Computed values

Task: estimate the DFT-r2SCAN result for CaBe2As2 in P-3m1, No. 164 (uniaxial strain ∥ [0001]: +1%).
Answer: length of lattice vector a 3.872 angstrom, c-axis length 6.867 angstrom, crystal density 3.873 g/cm^3, avg. NN distance rNN 2.455 angstrom, shortest center-to-vertex distance in the Ca coordination polyhedron 2.956 angstrom and longest Ca–neighbour distance in the first coordination sphere 2.956 angstrom
As measured, unstrained CaBe2As2 (P-3m1) has a = 3.876 Å (Guinier powder X-ray diffraction).

Task: estimate the HSE03 result for a freestanding sheet of ordered W0.5Mo0.5Se2.
Answer: calculated minimum direct band gap 1.921 eV

Task: estimate the PBE+D3(BJ) result for a freestanding sheet of ordered Sn0.5Ge0.5Bi2Se4 (remark: doubtful).
Answer: work function Φ 5.57 eV

Task: estimate the DFT (LDA) result for GeSi2N4 in Pm (-3.6% biaxial strain in the (100) plane, other dimensions held).
Answer: average in-plane normal stress (+ tensile, − compressive) -21.99 GPa

Task: estimate the DFT-PBEsol result for CoCuSn2 in P-3m1, No. 164 (biaxial ε∥ = -1.5%, (11-20) plane).
Answer: calculated bandgap energy 0.00 eV

Q: What does SevenNet-l3i5 (machine-learned potential) give for CoPdGe2 in P21, No. 4 (biaxial ε∥ = -2%, (001) plane)?
A: The E_strain is 2.367 meV atom⁻¹ and the average in-plane normal stress (+ tensile, − compressive) is -1.432 GPa.

Q: What does revTPSS give for a sheet of W3MoS7Te (+1.2% biaxial strain in its plane)?
A: The me* is 0.34 m_0.

Task: estimate the DFT-PBE result for ordered Sn0.1Ge0.7Si0.2 in R3m, No. 160 (biaxial ε∥ = +2%, (0001) plane).
Answer: relative change in the (0001) interplanar spacing -0.765 %

Q: What does DFT-r2SCAN give for Ag3In3SnSb in Pm, No. 6 (biaxial ε∥ = -1.2%, (010) plane)?
A: The atomic volume is 23.8 A^3/atom.

Q: What does GFN1-xTB (tight binding) give for CSi5 in P3m1, No. 156?
A: The bulk modulus is 92 GPa.

Task: estimate the PBE+U result for Li20ErGd2As6 in Fm-3m, No. 225.
Answer: length of lattice vector a 12.93 angstrom

Task: estimate the DFT-PBE result for Ti3Ru5 in Im-3m, No. 229 (lattice fixed to that of Ti3Fe5).
Answer: calculated bandgap energy 0.00 eV

Task: estimate the DFT-PBE result for InAuO in Cmme, No. 67.
Answer: length of lattice vector a 6.403 angstrom, b-axis length 8.471 angstrom, c-axis length 4.774 angstrom, crystal density 8.408 g/cm^3 and avg. NN distance rNN 2.157 angstrom

Task: estimate the DFT-PBE result for Sc3In2N5 in C2/m (-2.25% uniaxial strain along [001]).
Answer: calculated bandgap energy 1.46 eV

Task: estimate the DFT-r2SCAN result for NbV3Si4 in Pmmm, No. 47.
Answer: formation energy from the elements -0.31 eV atom⁻¹

Q: What does DFT-r2SCAN give for ordered Cd0.2Hg0.2Zn0.6S in R3m, No. 160 (biaxial ε∥ = -0.8%, (0001) plane)?
A: The atomic volume is 21.7 A^3/atom.

Task: estimate the DFT-PBEsol result for Fe3Pt4Ni5 in Amm2, No. 38 (biaxial ε∥ = +1.5%, (010) plane).
Answer: calculated bandgap energy 0.00 eV

Q: What does DFT (LDA) give for Sr2AsH in P4/mmm (-1% biaxial strain in the (001) plane)?
A: The atomic volume is 24.4 A^3/atom.

Task: estimate the PET-MAD-S 1.6 (machine-learned potential) result for Cs4InNbBr12 in R-3m, No. 166 (uniaxial strain ∥ [11-20]: -0.8%).
Answer: E_strain 0.097 meV atom⁻¹ and uniaxial normal stress (compression negative) -0.108 GPa

Q: What does HSE06@PBE give for ordered MgSn0.5Si0.5N2 in I-4, No. 82 (biaxial ε∥ = +3%, (001) plane)?
A: The calculated bandgap energy is 3.24 eV.

Task: estimate the MACE-MPA-0 (machine-learned potential) result for ordered ZrMo0.5W0.5Si4 in C222, No. 21.
Answer: bulk modulus 177 GPa

Q: What does DFT-PBE give for CdAl2GeO6 in R3, No. 146?
A: The atomic volume is 10.0 A^3/atom.

Q: What does DFT-PBEsol give for ordered In0.8Al0.2N in C2/m, No. 12 (biaxial ε∥ = -1%, (001) plane)?
A: The me* is 0.11 m_0.

Task: estimate the GLLB-SC result for Nb2O5 (diniobium pentoxide) in Pbam, No. 55 (at p = 10 GPa) (remark: doubtful).
Answer: me* 0.78 m_0
Experiment gives Nb2O5 (α) an electron mass of 4 m_e (oxygen-deficient, n-type, Seebeck effect).

Task: estimate the PET-MAD-S 1.6 (machine-learned potential) result for ordered Hf0.5Zr0.5SiO4 in I-4, No. 82 (uniaxial strain ∥ [001]: +1%).
Answer: E_strain 0.835 meV atom⁻¹ and uniaxial normal stress (compression negative) 2.664 GPa

Q: What does MACE-MPA-0 (machine-learned potential) give for Si2GeP4 in P21/m, No. 11?
A: The atomic volume is 21.9 A^3/atom.

Task: estimate the SevenNet-l3i5 (machine-learned potential) result for SrCaZr2O6 in Pmm2.
Answer: bulk modulus 117 GPa

Q: What does DFT-PBEsol give for ScAl2GaO6 in R3, No. 146?
A: The Debye temperature ΘD from the average sound velocity is 753.4 K.

Q: What does PBE+D3(BJ) give for BiLuO3 in P3m1?
A: The atomic volume is 14.2 A^3/atom.

Task: estimate the CHGNet 0.3.0 (machine-learned potential) result for calcite-type cadmium(II) carbonate (biaxial ε∥ = +1.5%, (0001) plane).
Answer: E_strain 1.917 meV atom⁻¹ and average in-plane normal stress (+ tensile, − compressive) 1.545 GPa

Task: estimate the DFT-PBEsol result for AuIn in R-3m, No. 166.
Answer: density of states N(E) averaged over approximately EF ± 0.2 eV 0.357 states/eV per atom and mean Fermi speed 12.63 10⁵ m/s

Q: What does DFT-PBE give for pyrochlore Y2Hf2O7 in Fd-3m (-0.5% uniaxial strain along [110])?
A: The atomic volume is 13.1 A^3/atom.